Simulation summary

| formula | space group | system | functional | remark | volume [Å³/atom] | measured |
|---|---|---|---|---|---|---|
| TaWMo₂C₄ | P-6m2 | - | PET-MAD-S 1.6 (machine-learned potential) | - | 12.3 | - |
| Fe₅Co₄Ni | P4/mmm | - | EAM (force field) | - | 11.4 | - |
| Al₂PSb | R3m | - | revPBE+D3(BJ) | - | 23.8 | - |
| AlNb₃ | Fm-3m | - | GGA-PBEsol | - | 17.1 | - |
| Mg₂Zn₃O₅ | Imm2 | biaxially strained by +1% in the (001) plane | r²SCAN | - | 11.9 | - |
| Al2AsP | P3m1 | - | PET-OMat-S (machine-learned potential) | - | 22.2 | - |
| beta-trisilicon tetranitride | - | - | PBEsol+D3(BJ) | - | 10.4 | volume = 10.40 Å³/atom (295 K, diffraction) |
| BaSrHf2O6 | P4/mmm | P4/mmm order with 67% unlike pairs | GGA-PBEsol | - | 14.0 | - |
| GePbCSn | R3m | - | PET-OMAD-S (machine-learned potential) | - | 22.2 | - |
| alpha-Sn | Fd-3m | - | MACE-MPA-0 (machine-learned potential) | - | 35.8 | volume = 34.19 Å³/atom (diffraction) |
| Mg₄CBr₄ | I4/mmm | - | SevenNet-l3i5 (machine-learned potential) | - | 20.4 | - |
| Ga₅B₂N₇ | R3m | - | GGA-PBEsol | - | 9.8 | - |
| LaAgPb₅ | P4/mmm | biaxially strained by -0.75% in the (001) plane | PET-OMAD-S (machine-learned potential) | - | 28.9 | - |
| Be₅Pd | F-43m | - | GGA-PBE | - | 9.0 | - |
| orthorhombic yttrium orthochromite | - | biaxially strained by -1.5% in the (001) plane | PET-OMat-S (machine-learned potential) | not the ground state | 11.2 | - |
| AgBSi | P6₃/mmc | - | GGA-PBEsol | - | 13.8 | - |
| Sr₂HfTiO₆ | Amm2 | - | GGA-PBEsol | - | 12.9 | - |
| SnSi3Ge4 | P-43m | -2.25% biaxial strain in the (111) plane | CHGNet 0.3.0 (machine-learned potential) | - | 23.5 | - |
| CaPt2Al9 | P6/mmm | - | MACE-MPA-0 (machine-learned potential) | - | 18.8 | - |
| NiFe | P4mm | initial space group Cmm2 | GGA-PBE | - | 11.4 | NiFe (P4/mmm): volume = 11.49 Å³/atom (diffraction) |
| MnNiSSe | Pmc2₁ | -1% strain applied along the [100] axis | LDA | - | 16.5 | - |
| GaAlO₃ | R3c | biaxially strained by +1% in the (0001) plane | PET-MAD-S 1.6 (machine-learned potential) | - | 9.2 | - |
| indium monoarsenide (InAs) | Pa-3 | - | CHGNet 0.3.0 (machine-learned potential) | - | 27.0 | InAs (F-43m): volume = 27.79 Å³/atom (diffraction) |
| DyRe₂Fe₁₀ | Immm | - | GGA-PBE | - | 13.1 | - |